Simulation summary

At the r2SCAN level, H-LaBO3 in P21/m shows a formation energy from the elements of -3.3 eV per atom.
According to r2SCAN, a (111)-oriented surface of L21 AlTaNi2 (spin-paired calculation) has a surface energy γ of 2.3 J/m².
According to r2SCAN, the Hg-Pb compound HgPb4 in I4/m has an average volume per atom of 30 Å^3/atom.
At the r2SCAN level, B19 CdAu shows a formation energy from the elements of -0.2 eV per atom. Experiment gives CdAu (phase not stated) a formation enthalpy of -9.28 kcal/mol (298.15 K).
At the r2SCAN level, the Mo-Zn compound MoZn7 in Fm-3m shows a ρ of 8.04 g/cm^3, an energy above the lowest-energy combination of other phases of 23 meV per atom, an energy of cohesion of 2.01 eV per atom and a Fermi-level density of states of 0.27 per eV per atom.
According to r2SCAN, CsMgScS3 in Cmcm has a r2SCAN-BTE phonon thermal conductivity at 300 K, maximised over all directions of 3.22 W/m·K.
According to r²SCAN+rVV10, ScBiTeO6 in P-31c has a bulk elastic modulus of 142 GPa.
At the r²SCAN+U level, calcium chromium oxide (Ca3Cr2O7) in Cmc2_1 shows a formation energy from the elements of -2.8 eV per atom.
According to r2SCAN, hafnium titanium carbide (HfTi2C3) in P-3m1 (spin-paired calculation) has a formation energy from the elements of -1.0 eV per atom.
At the r2SCAN level, a (101)-oriented surface of calcium gallate in P2_1/m shows a surface energy γ of 1.0 J/m².
According to Boltzmann equation in r²SCAN, AlRuO4 in P21/c has a fraction of the phonon thermal conductivity carried by interband tunneling at 300 K (r2SCAN BTE) of 1.25 % and a mean phonon Γ/ω at 300 K (r2SCAN BTE) of 0.92 %.
According to DD-r²SCANH with spin-orbit coupling, LiRhGeO4 in Imma has a minimum direct energy gap less the fundamental gap with the dielectric-dependent hybrid DD-r²SCANH of 0.11 eV.
According to r²SCAN+rVV10, PoO2 in Fm-3m has an average volume per atom of 13 Å^3/atom. Measurements on it find a volume of 15.33 Å³/atom (diffraction).
At the HSE06 level, LuGaO3 in P63cm shows a formation energy from the elements of -2.8 eV per atom.
According to r²SCAN+U+rVV10, lithium manganese chloride (Li3Mn2Cl8) in P2/c has a ρ of 2.61 g/cm^3 and an energy above the lowest-energy combination of other phases of 21 meV per atom.
According to HSE06, TiSrGeO5 in P2_1/c has a theoretical lowest direct bandgap of 4.72 eV and a theoretical SOC-corrected band gap of 4.58 eV.
According to strained cells' levels (r²SCAN, without spin-orbit coupling), Cu2Ga2Se3S in C2 has a deformation potential constant for holes of 1.8 eV.
According to ensemble Monte Carlo (on r²SCAN's valleys corrected by HSE06), KMgAs in P4/nmm has an electron v_avg from x = 0 to 50 nm under an applied field of 100 kV/cm of 2.27 10⁷ cm/s and an electron drift velocity at 100 kV/cm of 0.96 10⁷ cm/s.
At the HSE06+D3 level, potassium tin antimonide (KSnSb) in P6_3mc shows a magnetic moment of 0.0 μB per atom.
According to r2SCAN, m-zirconia has an average volume per atom of 12 Å^3/atom. Experimentally, it has a volume of 11.72 Å³/atom (diffraction).
At the HSE06 level, Ga3O3N in R-3m shows a min[E_CB2(k) − E_CB1(k)] for k near the CBM (HSE06, up to 5 eV) of 2.18 eV.
At the Meep, on r²SCAN with the gap of HSE06 level, LaZnSbO in P4/nmm shows an extinction ratio of the wire-grid polariser at a wavelength of 365 nm of 42.1 dB and an optical transmission through the wire-grid polarizer (WGP) at 365 nm of 51 %.
At the r2SCAN level, Al9Si2O19B in Cm shows an ion-clamped dielectric constant (r²SCAN) of 2.68.
According to fully quasi-harmonic phonons in HSE06 (with r²SCAN's k-mesh correction), FeB-type titanium monosilicide has a directionally averaged coefficient of linear thermal expansion at 300 K from HSE06 within the full quasiharmonic approximation of 7.7 ppm/°C. In experiments on it, the linear thermal expansion coefficient is 8.8 10⁻⁶/K (293 to 643 K).
According to derived from AMSET without the carriers' screening of phonons (r²SCAN's bands fitted to HSE06's, with spin-orbit coupling), and from the phonons' Boltzmann equation (r²SCAN), wurtzite-stannite Cu2CdGeS4 in Pmn21 has a peak p-type ZT at 600 K with the lattice thermal conductivity scaled from 300 K of 0.335.
At the strained cells' stresses (r²SCAN) level, silicon monoselenide in Cmc2_1 (temperature: 600, bands: hse06, carriers: holes, doping: 19) shows a longitudinal elastic stiffness given to AMSET of 43 GPa.
According to r2SCAN, chalcopyrite cadmium silicon arsenide has a ρ of 5.04 g/cm^3, an energy above the lowest-energy combination of other phases of -48 meV per atom and an energy of cohesion of 3.07 eV per atom. When it is measured, the density is 5.12 g/cm³ (chalcopyrite, from lattice constants).
At the r²SCAN+U level, cesium vanadium fluoride (Cs3VF8) in P6_3mc shows a bulk elastic modulus of 16 GPa.
At the r²SCAN+rVV10 level, a (110)-oriented surface of strontium tin telluride (SrSn3Te4) in P4/mmm shows a surface energy γ of 0.3 J/m².
At the HSE06 level, α-gallium arsenate in P3_121 shows an average volume per atom of 14 Å^3/atom. Measurements on it find a volume of 13.61 Å³/atom (173 K, diffraction).
According to r²SCAN+rVV10, SrMo2O12As2 in P2_1/c has a ρ of 4.42 g/cm^3, an energy above the lowest-energy combination of other phases of 31 meV per atom and an energy of cohesion of 5.20 eV per atom.
According to HSE06, on the structure from r²SCAN+rVV10, Ge2TeSe2 in Cc has a high-frequency dielectric constant (HSE06) of 6.53.